First-principles data

SG4 run on Al6CaPd (P4/mmm) (remark: without LO-TO splitting) finished: top zone-centre optical mode = 404 1/cm
DFT (PBEsol) run on BiKSe2 (R3m), at 4.5 GPa (remark: without LO-TO splitting) finished: top zone-centre optical mode = 179 1/cm
DFT (PBEsol) run on Au3InSc4 (R-3m), -2% (10-10) biaxial strain (remark: without LO-TO splitting) finished: top zone-centre optical mode = 228 1/cm
DFT-LDA run on AgGaS2 (P3m1) (remark: without LO-TO splitting) finished: top zone-centre optical mode = 380 1/cm [experimental value: AgGaS2 (I-42d): highest zone-centre phonon = 368.3 cm⁻¹ (E(TO) mode)]
DFT-LDA run on Ba2GeO4 (I4/mmm) (remark: without LO-TO splitting) finished: top zone-centre optical mode = 533 1/cm
r2SCAN meta-GGA run on O5Y2Zr (Cmcm) (remark: without LO-TO splitting) finished: top zone-centre optical mode = 693 1/cm
r2SCAN meta-GGA run on Cl3H4NPb (R3), at 12 GPa (remark: without LO-TO splitting) finished: top zone-centre optical mode = 3297 1/cm
r2SCAN meta-GGA run on As2Ga3N (P3m1) (remark: without LO-TO splitting) finished: top zone-centre optical mode = 580 1/cm
PET-MAD-S 1.6 (machine-learned potential) run on CN2Ta2V (Cm) (remark: without LO-TO splitting) finished: top zone-centre optical mode = 651 1/cm
DFT (PBEsol) run on Rb2BeCdAs2 (P-4m2) (remark: without LO-TO splitting) finished: top zone-centre optical mode = 351 1/cm
HSE06 hybrid DFT run on CdHgTe4Zn2 (P-42m) (remark: without LO-TO splitting) finished: top zone-centre optical mode = 167 1/cm
r2SCAN meta-GGA run on Cl3CsRb2 (P-3m1) (remark: without LO-TO splitting) finished: top zone-centre optical mode = 152 1/cm
r2SCAN+D3(BJ) run on As2S6Ti (R3), +1.5% (0001) biaxial strain (remark: without LO-TO splitting) finished: top zone-centre optical mode = 403 1/cm
MACE-MPA-0 (machine-learned potential) run on CoRhTaZn (I-4m2), at 20 GPa (remark: without LO-TO splitting) finished: top zone-centre optical mode = 264 1/cm
MACE-MPA-0 (machine-learned potential) run on NiAs-type NbS, -1.5% (10-10) biaxial strain (remark: without LO-TO splitting) finished: top zone-centre optical mode = 396 1/cm
r2SCAN meta-GGA run on ordered Cd0.5Hg0.5Te (Pmn2_1) (remark: without LO-TO splitting) finished: top zone-centre optical mode = 147 1/cm
DFT (PBEsol) run on MoZn4Zr (F-43m) (remark: without LO-TO splitting) finished: top zone-centre optical mode = 329 1/cm
r2SCAN meta-GGA run on Al2Ga2In3Sb7 (R3m) (remark: without LO-TO splitting) finished: top zone-centre optical mode = 322 1/cm
r2SCAN meta-GGA run on AlCu2Ir (F-43m) (remark: without LO-TO splitting) finished: top zone-centre optical mode = 313 1/cm
r2SCAN meta-GGA run on TlIrTe2 (P-3m1) (remark: without LO-TO splitting) finished: top zone-centre optical mode = 177 1/cm
r2SCAN meta-GGA run on Co2FeGa (Fm-3m), +1.6% (001) biaxial strain (remark: without LO-TO splitting) finished: top zone-centre optical mode = 261 1/cm
r2SCAN meta-GGA run on Mg2S3SeZn2 (Pm), uniaxial ε_[010] = +1.6%, ε⊥ = 0 (remark: without LO-TO splitting) finished: top zone-centre optical mode = 348 1/cm
r2SCAN+D3(BJ) run on TiZr2S2Se4 (C2/m), +0.75% biaxial strain in the (010) plane (remark: without LO-TO splitting) finished: top zone-centre optical mode = 316 1/cm
DFT (PBEsol) run on F6PdSr (Fm-3m), +3% (001) biaxial strain, out-of-plane dimension fixed (remark: without LO-TO splitting) finished: top zone-centre optical mode = 587 1/cm
HSE06 hybrid DFT run on I4Na2Se (I4/mmm) (remark: without LO-TO splitting) finished: top zone-centre optical mode = 146 1/cm
PET-OMAD-S (machine-learned potential) run on TaSiAs (P4/nmm) (remark: without LO-TO splitting) finished: top zone-centre optical mode = 417 1/cm [experimental value: TaSiAs (P4/nmm): highest zone-centre phonon = 420 cm⁻¹ (nanostructure, Raman)]
r2SCAN meta-GGA run on IrSiTa (F-43m), -2.25% (001) biaxial strain (remark: without LO-TO splitting) finished: top zone-centre optical mode = 309 1/cm
r2SCAN meta-GGA run on IrMnNbNi (Pmmm) (remark: without LO-TO splitting) finished: top zone-centre optical mode = 270 1/cm
DFT (PBEsol) run on Ag2Au2SnPbO4 (C2), +1% biaxial strain in the (001) plane, other dimensions held (remark: without LO-TO splitting) finished: top zone-centre optical mode = 525 1/cm
r2SCAN meta-GGA run on LaYO4 (P1), +1.5% biaxial strain in the (010) plane (remark: without LO-TO splitting) finished: top zone-centre optical mode = 842 1/cm
DFT (PBEsol) run on Hf2Mo (I4/mmm) (remark: without LO-TO splitting) finished: top zone-centre optical mode = 154 1/cm
EAM (force field) run on Al4FeNi3 (P4/mmm), -1.2% (100) biaxial strain (remark: without LO-TO splitting) finished: top zone-centre optical mode = 285 1/cm